Simulation summary

When KLi2AsBr6 (#148) is calculated with PBEsol (remark: without LO-TO splitting), the highest phonon wavenumber at q = 0 (without LO–TO splitting) is 300 1/cm. We ran SevenNet-0 (machine-learned potential) on Sr replacing Ba ($\mathrm{Sr_{Ba}}$) in BaLa$_2$O$_4$ (Fd$\bar{3}$m, cubic) (site fraction 1/4) and found that its energy of substitution is -0.1 eV. We ran MACE-MPA-0 (machine-learned potential) on the (10-10) surface of In3PAs2 (P-3m1) (10.2 Å film) and found that its surface energy per unit area is 0.5 J m-2. We ran r2SCAN on the AuGa$_6$Ru$_5$ (001) surface (Immm, orthorhombic) (t$_{film}$ = 6.4 Å) and found that its mean NN distance is 2.569 angstrom, its separation of the film's two opposite outermost atomic planes is 4.570 angstrom and its closest atom–atom distance is 2.516 angstrom. We ran PBEsol on As$_3$Ga$_7$P$_2$Sb$_2$ (R3m, rhombohedral) and found that its formation enthalpy is -0.2 eV atom⁻¹. When AlCo$_2$Zr$_2$ (C2/m, monoclinic) is calculated with PBEsol (remark: doubtful: it relaxed to a cell whose proportions differ from the given one's by over 8%), the cell volume per atom is 16 Å3/atom. We ran AM05 on the Co$_3$Cu (11$\bar{2}$0) surface (R$\bar{3}$m, rhombohedral) (t$_{film}$ = 6.1 Å) and found that its DOS near E$_F$ (about ±0.2 eV) is 1.107 states/eV per atom, its electron spin polarization in an energy window around E$_F$ is -69.56 % and its maximum local spin moment is 1.875 Bohr magnetons. We ran HSE06 on ClF$_2$GeRb (P2$_1$/m, monoclinic) and found that its calculated largest E$_g$ near the Fermi energy is 4.693 eV and its calculated highest occupied to lowest unoccupied eigenvalue gap is 4.693 eV. We ran HSE06 on AuNiPdSn$_2$ (P3m1, trigonal) and found that its calculated band gap is 0.0 eV. We ran HSE06+D3(BJ) on S$_6$SnTaTi (Cm, monoclinic) and found that its calculated band gap is 0.0 eV. We ran MACE-MPA-0 (machine-learned potential) on a neutral S interstitial in MgZn2S3 (I-4m2) (30-atom cell, from the pure elements) and found that its E$_f$ is 1.4 eV. When IrSiZr (Pnma, orthorhombic) is calculated with PBEsol, the formation enthalpy is -1.2 eV atom⁻¹. When Fe replacing Mn ($\mathrm{Fe_{Mn}}$) in Ga$_2$MnZn (P4/mmm, tetragonal) (site fraction 1/8) is calculated with r2SCAN (remark: doubtful: it includes the strain energy of another functional's geometry), the energy of substitution is 0.7 eV. We ran WC on the CsSbSn (11$\bar{2}$0) surface (P6$_3$mc, hexagonal) (t$_{film}$ = 6.7 Å) and found that its calculated band gap is 0.7 eV. Experimentally, Ti (hcp, P63/mmc) has a work function of 4.33 eV. We ran r2SCAN on the (10-11) surface of α-Ti (P63/mmc) (15.4 Å film) and found that its vacuum work function is 3.9 eV. When a slab cut parallel to the (101) plane of Bi$_2$SiTi$_4$ (film thickness ~9 Å, plane indexed on the ordered lattice) is calculated with HSE06, the vacuum work function is 3.7 eV. When neutral Pd on the Al site ($\mathrm{Pd_{Al}}$) (4-fold site) in Al$_3$InLa$_2$Pd$_4$ (C222, orthorhombic) (relative to the pure elements, supercell of 30 atoms) is calculated with r2SCAN, the E$_f$ is 0.2 eV. When Ag2ZnSnS4 (I-42m) is measured, a = 5.786, c = 10.829 Å (pirquitasite, stannite type). We ran r2SCAN on stannite-type AZTS and found that its lattice parameter a is 5.482 angstrom and its c is 12.20 angstrom. We ran optB86b-vdW on Si replacing N ($\mathrm{Si_{N}}$) (next to 1 Al and 3 Ga) in Al$_2$Ga$_5$InN$_8$ (P$\bar{4}$m2, tetragonal) (site fraction 1/16) (remark: doubtful: it includes the strain energy of another functional's geometry) and found that its energy of substitution is 5.4 eV. We ran HSE12s on the IrLa$_2$O$_6$Zn (010) surface (P2$_1$/c, monoclinic) (t$_{film}$ = 5.7 Å) (remark: doubtful: this k-mesh is coarse for a metal) and found that its E$_{vac}$ − E$_{VBM}$ is 5.6 eV. We ran r2SCAN+rVV10 on Co replacing Pt ($\mathrm{Co_{Pt}}$) (next to 1 Mn and 11 Pt) in MnPt$_8$ (I4/mmm, tetragonal) (site fraction 1/24) (remark: doubtful: it includes the strain energy of another functional's geometry) and found that its energy of substitution is -0.1 eV. When the AgAu (001) surface (Imma, orthorhombic) (t$_{film}$ = 10.1 Å) is calculated with MS-B86bl (remark: doubtful), the DOS near E$_F$ (about ±0.2 eV) is 0.256 states/eV per atom. We ran PBEsol on the GaRhSr (101) surface (P4/nmm, tetragonal) (t$_{film}$ = 3.7 Å) and found that its surface energy per unit area is 1.0 J m-2. We ran WC on the CuNi$_3$ (11$\bar{2}$0) surface (R$\bar{3}$m, rhombohedral) (t$_{film}$ = 7.4 Å) (remark: doubtful: it includes the strain energy of another functional's geometry) and found that its surface energy per unit area is 2.9 J m-2. We ran PET-MAD-S 1.6 (machine-learned potential) on MgZnGa (C2/m) and found that its G$_{VRH}$ is 19.80 GPa, its Young's modulus (Voigt–Reuss–Hill average) is 53.80 GPa, its Voigt-Reuss-Hill Poisson ratio ν$_{VRH}$ is 0.358, its polycrystalline longitudinal sound velocity is 4.221 km s⁻¹, its transverse sound velocity v$_t$ of the polycrystalline aggregate is 1.983 km s⁻¹ and its Debye temperature derived from elastic moduli is 255.8 K. When the neutral Pt vacancy ($\mathrm{V_{Pt}}$) in AlMo$_5$PtTi (Pmm2, orthorhombic) (32 atoms per supercell) is calculated with r2SCAN+D3(BJ)-ATM, the DOS near E$_F$ (about ±0.4 eV) is 0.887 states/eV per atom. When HfSe$_6$TiV (Cm, monoclinic) is calculated with r2SCAN+D3(BJ), the calculated band gap is 0.0 eV. When Ni3In (P63/mmc) is measured, the formation enthalpy is -46.93 kJ/mol (298.15 K, experimental value quoted from Schmid). We ran BEEF-vdW on Ni3In (I4/mmm) (remark: doubtful: it includes the strain energy of another functional's geometry) and found that its formation enthalpy is 0.0 eV atom⁻¹. When SrZn$_3$ (R$\bar{3}$m, rhombohedral) is calculated with PBEsol, the frequency of the lowest Γ-point optical mode (negative values denote imaginary frequencies) is 57.48 1/cm. We ran r2SCAN on W substituting for Mo in Mo2RhCo (P4/mmm) (1 in 16) and found that its energy of substitution is 0.0 eV. We ran LDA on the CuLa$_3$ (110) surface (P4/mmm, tetragonal) (t$_{film}$ = 12.8 Å) and found that its DOS near E$_F$ (about ±0.2 eV) is 1.488 states/eV per atom. When Al$_2$GaP$_2$Sb (Cm, monoclinic) is calculated with r2SCAN (remark: doubtful), the electron effective mass m* is 0.36 m0.